InP, [110] axis strained uniaxially by +1.6%
functional: Vashishta (force field)
energy relative to the unstrained cell: 1.644 meV/atom
uniaxial stress, positive in tension: 1.296 GPa

ordered Mg0.25Zn0.75S (Pm, monoclinic)
functional: vdW-DF3-opt1
calculated band gap: 2.2 eV
observed: Mg0.25Zn0.75S (alloy, P63mc): band gap = 3.95 eV (film, 300 K, optical transmission)

Ti2GeN (R-3m, rhombohedral)
functional: DFT-PBEsol
density of states within about 0.2 eV of the Fermi level: 0.620 states/eV per atom
mean Fermi velocity: 4.109 10⁵ m/s
shear modulus (Hill average): 54.20 GPa
Young's modulus (Hill average): 147.2 GPa
elastic constant C11: 251.6 GPa
elastic constant C12: 138.8 GPa

ordered SrZn0.5Cd1.5SnSi (C2, monoclinic), keeping the Sr2ZnCd3Ge2Si2 lattice
functional: HISS
calculated band gap: 0.0 eV

Zn3LaAl8 (P3m1, trigonal)
functional: r2SCAN-L
density of states within about 0.4 eV of the Fermi level: 0.452 states/eV per atom

Ti3Pt (Pm-3n, cubic), ε_biax = +2% in the (111) plane, all other strains zero
functional: PET-OMAD-S (machine-learned potential)
lowest optical phonon at the zone centre (negative if imaginary): 114.8 cm⁻¹

Ba5MgS6 (C2/m, monoclinic)
functional: r2SCAN+D3(BJ)-ATM
remark: without LO-TO splitting
highest zone-center phonon frequency: 250 cm⁻¹

Au2Cu2SnSb (R3m, rhombohedral)
functional: DFT-PBEsol
resistivity times mean free path, ρλ (along c): 20.91 10⁻¹⁶ Ω m²